Computed values

| formula | symmetry | system | measured | theory | remark | computed energy gap [eV] |
|---|---|---|---|---|---|---|
| Ba₂ZnAl₂(010) surface | #71 | 13.7 Å film | - | hybrid DFT (HSE06) | - | 0.00 |
| HgVO₃ | #2 | - | - | r2SCAN+D3(BJ) | - | 2.13 |
| Ag₂Cu₇(112̄0) surface | #162 | 4.6 Å film | - | DFT (r2SCAN) | - | 0.00 |
| InGa4As5 | Cm | (010) surface, 8.1 Å film | Ga0.8In0.2As (alloy, F-43m): band gap = 1.13 eV (film, 300 K, direct, epitaxial single crystal on (100) GaAs, n = 1e17 to 1e18 cm-3, electroreflectance) | HSE12s | - | 1.70 |
| Ta4Mn | I4/m | (110) surface, 15.3 Å film | - | MGGAC | - | 0.00 |
| Sc5Fe | C2/m | (100) surface, 15.3 Å film | - | vdW-DF-C09 | - | 0.00 |
| CaSn₂S₃(110) surface | #139 | 11.4 Å film | - | HSEsol | - | 1.95 |
| Cs₂CdGeS₂O₂ | #5 | - | - | DSH | - | 4.03 |
| GdY₃Sc₄O₁₂ | #6 | - | - | SCAN+rVV10 | - | 4.79 |
| SrAgVTe₃(010) surface | #11 | 4.2 Å film | - | hybrid DFT (HSE06) | doubtful | 1.05 |
| TlMnCl₃ | #62 | - | - | HSE12s | - | 3.73 |
| Ti₃Pd₃Ge₂Si | - | slab cut parallel to the (101̄0) plane, about 11 Å thick (on the ordered crystal's own axes), with Ta for the outermost Ge | - | hybrid DFT (HSE06) | - | 0.00 |
| ceria (CeO2) | Fm-3m | - | band gap = 3.2 eV (approximate value) | hybrid DFT (HSE06) | - | 3.60 |
| trirutile MgBi₂O₆(001) surface | - | 9.8 Å film | bulk MgBi2O6 (trirutile, P42/mnm): band gap = 1.66 eV (powder, UV-Vis diffuse reflectance) | HISS+SOC | - | 2.82 |
| RbNbO₃ | #160 | - | - | CAM-B3LYP | - | 7.41 |
| Ti₂FeIr₂PdZn₂ | #115 | - | - | HISS | - | 0.00 |
| NbAu₂Ag(112̄0) surface | #160 | 5.8 Å film | - | DFT (r2SCAN) | - | 0.00 |
| PtCu6 | R-3m | (10-11) surface, 3.5 Å film | - | DFT (PBEsol) | - | 0.00 |
| FeAsSe | P21/c | - | band gap = 0.6 eV (Arrhenius slope of resistivity) | hybrid DFT (HSE06) | - | 1.28 |
| Co₂AgAl(112̄0) surface | #187 | 4.0 Å film | - | HISS | - | 0.00 |
| BaZn₂Sb₂(101̄1) surface | #164 | 10.5 Å film | - | r2SCAN+SOC | - | 0.42 |
| TaRu2Ge | - | (100) film, about 8 Å thick (on the ordered crystal's own axes), with Os for the outermost Ru | - | DFT (r2SCAN) | - | 0.00 |
| TaAuAg | P4/nmm | (110) surface, 4.0 Å film | - | HISS | - | 0.00 |
| CaScTiPt₂(100) surface | #119 | 10.9 Å film | - | rev-vdW-DF2 | - | 0.00 |
| Sn₂SiGe₂(010) surface | #12 | 3.8 Å film | - | r2SCAN+rVV10 | - | 0.00 |
| AgSbS2 | Pnma | - | AgSbS2 (phase not stated): band gap = 1.72 eV | DFT (PBEsol) | - | 1.24 |
| YAsS₄ | #2 | atomically thin sheet, 2 layers | - | HSE06+D3 | - | 2.67 |
| Co4Pt6Ni2CuAu3 | P1 | - | - | hybrid DFT (HSE06) | - | 0.00 |
| LaSeCl | Pnma | (100) surface, 18.8 Å film | - | hybrid DFT (HSE06) | - | 1.98 |
| Sr₂CaP₂O₈ | #166 | - | - | GW (G0W0 from r2SCAN) | - | 8.53 |
| Hf4SnC2Se | P-6m2 | (11-20) surface, 5.0 Å film | - | DFT (r2SCAN) | - | 0.00 |
| SrMg₄Ga₂(100) surface | #65 | 4.5 Å film | - | DFT (r2SCAN) | - | 0.00 |